Task: estimate the DFT (PBE) result for CdZnMo2O8 (space group P2, monoclinic) ((100)-plane biaxial strain: +1.6%).
Answer: calculated electronic band gap 2.3 eV

Task: estimate the PBEsol0 result for Sc5InN6 (space group P2/m, monoclinic) (+2% strain along the [010] axis, no transverse cell relaxation).
Answer: calculated electronic band gap 2.2 eV

Task: estimate the DFT-LDA result for Ga2Al3P3As2 (space group Cm, monoclinic) ((100)-plane biaxial strain: -3%).
Answer: calculated electronic band gap 1.0 eV

Task: estimate the DFT (PBEsol) result for Sn5Se2Te3 (space group R-3m, rhombohedral) (+2.4% axial strain in the [0001] direction).
Answer: calculated electronic band gap 0.0 eV

Experiment gives unstrained ZnGeN2 (Pna21) a band gap of 3.42 eV (powder).
Q: What does HSE06@PBE give for orthorhombic ZnGeN2 (space group Pna21, orthorhombic) (under biaxial strain of +4.5% in the (001) plane, other dimensions fixed)?
A: The calculated electronic band gap is 2.5 eV.

Q: What does DFT (PBEsol) give for Cu2InScO4 (space group P-31m, trigonal)?
A: The calculated electronic band gap is 1.1 eV.

Q: What does DFT-LDA give for Y2Sc2Al3N7 (space group R-3m, rhombohedral) (+1.8% shear, axes [1-100] and [0001])?
A: The calculated electronic band gap is 0.2 eV.

Measurements on MoSSe (P3m1) find a band gap of 1.96 eV (film, 1 layer, 13 K, scanning tunnelling spectroscopy).
Q: What does HSE06@PBE give for 3R-MoSSe (+3% axial strain in the [11-20] direction)?
A: The calculated electronic band gap is 1.1 eV.

Q: What does DFT-LDA give for Ga3TeSe2 (space group Cm, monoclinic) (under biaxial strain of -3.6% in the (001) plane, other dimensions fixed)?
A: The calculated electronic band gap is 0.3 eV.

Task: estimate the HSE06@PBE result for CdZnS2 (space group R3m) (-1% biaxial strain in the (10-10) plane).
Answer: calculated electronic band gap 2.4 eV

Experimentally, GeO2 (rutile, P42/mnm) has a band gap of 4.68 eV.
Q: What does HSE06@PBE give for GeO2 (space group P63/mmc)?
A: The calculated electronic band gap is 4.8 eV.

Q: What does r2SCAN meta-GGA give for Ge2SSe3 (space group C2, monoclinic) ((001)-plane biaxial strain: +1.2%)?
A: The calculated electronic band gap is 2.1 eV.

Task: estimate the DFT (PBEsol) result for Ta3NbSe10 (space group Cm, monoclinic).
Answer: calculated electronic band gap 0.0 eV

Task: estimate the r2SCAN meta-GGA result for ScAlN2 (space group Cm, monoclinic) (-1.5% axial strain in the [001] direction).
Answer: calculated electronic band gap 2.8 eV

Task: estimate the HSE06@PBE result for Ca2AlTaO6 (space group P4/mmm, tetragonal) (using the Pb2AlTaO6 cell parameters).
Answer: calculated electronic band gap 3.7 eV

Q: What does HSE06@PBE give for CdZnSeTe (space group P3m1) (+0.8% uniaxial strain along [11-20])?
A: The calculated electronic band gap is 1.5 eV.

Task: estimate the GW (G₀W₀@LDA) result for MoSTe (space group P-3m1, trigonal) ((0001)-plane biaxial strain: -0.8%).
Answer: calculated electronic band gap 0.6 eV

Task: estimate the HSE06 hybrid DFT result for Ru2ClBr5 (space group Amm2).
Answer: calculated electronic band gap 0.0 eV

Task: estimate the DFT (PBE) result for LaLuAl2O6 (space group I-42m, tetragonal) (+3.6% axial strain in the [001] direction).
Answer: calculated electronic band gap 3.6 eV

Measurements on unstrained YNbO4 (C2/c) find a band gap of 4.4 eV (transmittance).
Task: estimate the GW (G₀W₀@PBE) result for YNbO4 (space group P21, monoclinic) (under biaxial strain of -3% in the (001) plane, other dimensions fixed).
Answer: calculated electronic band gap 3.8 eV

Task: estimate the DFT-LDA result for Nb3CN2 (space group Pmmn) (-3% biaxial strain in the (001) plane).
Answer: calculated electronic band gap 0.0 eV

Task: estimate the DFT (PBE) result for AlIn3As4 (space group P-43m).
Answer: calculated electronic band gap 0.3 eV

Q: What does HSE06 hybrid DFT give for ZnHgSSe (space group R3m, rhombohedral) (using the CdHgSSe cell parameters)?
A: The calculated electronic band gap is 0.9 eV.

Task: estimate the DFT (PBE) result for FeNi3Si2 (space group P-3m1, trigonal) (P = 6 GPa).
Answer: calculated electronic band gap 0.0 eV

Q: What does PBE+D3(BJ) give for ZrPtS2Se2 (space group C2/m, monoclinic) ((100)-plane biaxial strain: +0.5%)?
A: The calculated electronic band gap is 0.0 eV.

Measurements on unstrained RbH (Fm-3m) find an optical gap of 4.91 eV (at an unstated temperature, by optical transmission).
Q: What does GW (G₀W₀@PBE) give for rock-salt RbH (under biaxial strain of +1.5% in the (001) plane, other dimensions fixed)?
A: The calculated electronic band gap is 5.1 eV.

Q: What does DFT (PBE) give for AgCu4NiSn2 (space group R3m, rhombohedral)?
A: The calculated electronic band gap is 0.0 eV.

Task: estimate the HSE06@PBE result for MgCdTe2 (space group R3m, rhombohedral) (using the MgZnTe2 cell parameters).
Answer: calculated electronic band gap 2.5 eV

Task: estimate the DFT (PBEsol) result for a two-dimensional crystal of Mo2SeS3 (uniaxial strain ε_xx = +1.2%, x ∥ shortest lattice vector).
Answer: calculated electronic band gap 1.7 eV

Task: estimate the DFT-LDA result for SnGe2N4 (space group Imma, orthorhombic).
Answer: calculated electronic band gap 0.9 eV

Measurements on unstrained GaAs (F-43m) find a band gap of 1.4 eV (300 K).
Q: What does DFT-LDA give for GaAs (using the GaP cell parameters)?
A: The calculated electronic band gap is 1.1 eV.

Task: estimate the DFT (PBE) result for AgCuCoSn (space group Pmm2, orthorhombic) (+4.5% shear, axes [010] and [100]).
Answer: calculated electronic band gap 0.0 eV